First-principles data

compound & symmetry & case & theory & computed band-gap energy [eV] & experiment \\
\hline
Li4MgZnSiGeO8 & Pm, no. 6 & at p = 6 GPa & GGA-PBE & 4.09 & - \\
MgZnO2 & P4/mmm, no. 123 & uniaxial strain ∥ [110]: -2.4% & HSE06@PBE & 3.29 & Mg0.5Zn0.5O (alloy): band gap 4.5 eV (film) \\
Ag5AuIn2 & C222 & -1.6% uniaxial strain along [010] & GGA-PBE & 0.00 & - \\
ZrN & P63/mmc, no. 194 & (0001) biaxial strain, ε∥ = -4.5%, ε⊥ = 0 & GGA-PBEsol & 0.00 & unstrained ZrN (Fm-3m): band gap 0 eV (a metal, no gap) \\